Calculated properties

Within r2SCAN+rVV10, CaPtH₂F₈ in C2/m, no. 12 is found to have a V/N of 12.5 A^3/atom. EuPt₄In in F4̄3m, no. 216 was studied in r2SCAN meta-GGA, where its V/N equals 18.6 A^3/atom. Y5PdAu4 in P4/mmm was studied in r2SCAN meta-GGA, where its V/N equals 22.7 A^3/atom. Co2NiGaN in P4/mmm was studied in r2SCAN meta-GGA, where its V/N equals 10.4 A^3/atom. Within r2SCAN+U, Ni₃OF₅ in P2₁, no. 4 is found to have a V/N of 11.0 A^3/atom. Co₅RhTe₁₂ in C2/m, no. 12 was studied in r2SCAN+rVV10, where its V/N equals 23.3 A^3/atom. Within r2SCAN meta-GGA, La₈Zn₂Al in C2/m, no. 12 is found to have a V/N of 31.6 A^3/atom. C12H12Br6N6Re in P-1 was studied in r2SCAN+rVV10, where its V/N equals 13.3 A^3/atom. When C12H12Br6N6Re (P-1) is measured, the volume is 13.48 Å³/atom (287 K, diffraction). Within r2SCAN meta-GGA, Na₂Bi₄O₇ in C2/c, no. 15 is found to have a V/N of 19.2 A^3/atom. Ca₂CuO₂F₂ in I4/mmm, no. 139 was studied in r2SCAN+U, where its V/N equals 12.4 A^3/atom. SrLaI₅ in P2₁/m, no. 11 was studied in r2SCAN+rVV10, where its V/N equals 42.5 A^3/atom. Within r2SCAN meta-GGA, TiTaB in Cmcm, no. 63 is found to have a V/N of 13.3 A^3/atom.